Calculated properties

At the WC level, SrAgIn2 [R3m] shows a formation energy of -0.32 eV per atom.
At the DFT-PBEsol level, NbNiCu2 [P4mm] shows an elastic constant C13 of 173.2 GPa, an elastic constant C33 of 206.5 GPa, an elastic constant C44 of 121.3 GPa, a Poisson's ratio (Hill average) of 0.364, a longitudinal speed of sound in a polycrystal of 5.325 km/s and a transverse speed of sound in a polycrystal of 2.463 km/s.
In experiments on unstrained PbS (cubic, Fm-3m), the density is 7.6 g/cm³ (298 K). According to DFT-HSE06, galena (PbS) (+1% uniaxial strain along [110]) has a density of 7.446 g/cm³, a mean distance to the nearest neighbour of 2.982 Å, a shortest distance from S to its first shell of neighbours of 2.982 Å, a longest distance from S to its first shell of neighbours of 2.991 Å and a mean transverse strain of -0.302 %.
At the vdW-DF-C09 level, RuO4 [I-42m] (at 3 GPa) (remark: without LO-TO splitting) shows a highest zone-center phonon frequency of 959 cm⁻¹.
According to r2SCAN+D3(BJ), Sn2HfGeAs4 [Cm] has a hole mass (harmonic mean over directions) of 0.647 m_e.
According to PET-OMAD-S (machine-learned potential), TaZr2CN2 [Imm2] has a formation energy of -1.47 eV per atom.
According to DFT-HSE06, HfIr [Pmma] has a volume of 17.5 Å³ per atom.
At the PET-OMat-S (machine-learned potential) level, MgCd4S2Se3 [Imm2] (+1.5% biaxial strain in the (001) plane) shows an energy relative to the unstrained cell of 1.740 meV/atom and a mean in-plane stress, positive in tension of 0.661 GPa.
According to DFT-PBEsol, Ta4Nb2V [Cmmm] has a bulk modulus of 197 GPa.
At the r2SCAN+D3(BJ) level, SnZnSe2 [R3m] (at 1 GPa) shows a calculated smallest direct gap of 0.880 eV.
At the r2SCAN+D3(BJ) level, beta-GaSe (-1% biaxial strain in the (10-10) plane) shows an energy relative to the unstrained cell of 1.143 meV/atom and a mean in-plane stress, positive in tension of -0.758 GPa.
According to DFT-HSE06, half-Heusler TiCoAs has a calculated smallest direct gap of 2.691 eV.
At the DFT-PBEsol level, ScZr2Al6 [P6/mmm] (on the lattice of ScZr2Ga6) shows a density of states within about 0.2 eV of the Fermi level of 0.421 states/eV per atom.
According to PBEsol on HSE06 bands with spin–orbit coupling, KBe4As3 [P4/mmm] has an electron mobility at 300 K (mean over directions) of 106.2 cm²/(V s), an electron mobility at 300 K (in the basal plane) of 134.6 cm²/(V s), an electron mobility at 300 K (along c) of 49.24 cm²/(V s), a hole mobility at 300 K (mean over directions) of 75.28 cm²/(V s), a hole mobility at 300 K (in the basal plane) of 111.7 cm²/(V s) and a hole mobility at 300 K (along c) of 2.365 cm²/(V s).
According to PET-MAD-S 1.6+D3(BJ) (machine-learned potential), Cd3MgSTe3 [P3m1] has a shear modulus (Hill average) of 10.63 GPa, a Young's modulus (Hill average) of 29.45 GPa, an elastic constant C11 of 58.88 GPa, an elastic constant C12 of 36.11 GPa, an elastic constant C13 of 30.60 GPa and an elastic constant C33 of 71.27 GPa.
According to SevenNet-l3i5 (machine-learned potential), CaRhAl5 [P4/mmm] has a volume of 18.6 Å³ per atom.
According to PET-OMAD-S (machine-learned potential), ZnInAlSe3S [P1] has a bulk modulus of 37 GPa.
At the HLE16 level, In2Ga2Se3S [Pm] (remark: doubtful) shows a mean electronic relative permittivity of 5.950 and a long-wavelength refractive index (mean over directions) of 2.439.
At the rVV10 level, TaVSn [Imma] shows a density of states within about 0.2 eV of the Fermi level of 0.780 states/eV per atom.
At the optB88-vdW level, Sn3GeSi6 [R3m] (+1.12% shear strain between [0001] and [11-20]) shows a calculated band gap of 0.00 eV.
At the EAM (force field) level, MoCo2Au2 [P-3m1] shows a lowest optical phonon at the zone centre (negative if imaginary) of 38.52 cm⁻¹.
As measured, unstrained MgTe (F-43m) has a band gap of 3.6 eV. At the mTASK level, MgTe [F-43m] (+2.4% uniaxial strain along [001]) shows a calculated band gap of 4.80 eV.
According to r2SCAN+D4, MgSO4 [F-43m] (remark: doubtful: it includes the strain energy of another functional's geometry) has an energy relative to the Cmcm structure of 104.1 meV/atom.
In the lab, Cs2ZrF6 (P-3m1) shows a volume of 19.81 Å³/atom (diffraction). According to PET-OMat-S (machine-learned potential), Cs2ZrF6 [P-3m1] has a volume of 21.0 Å³ per atom.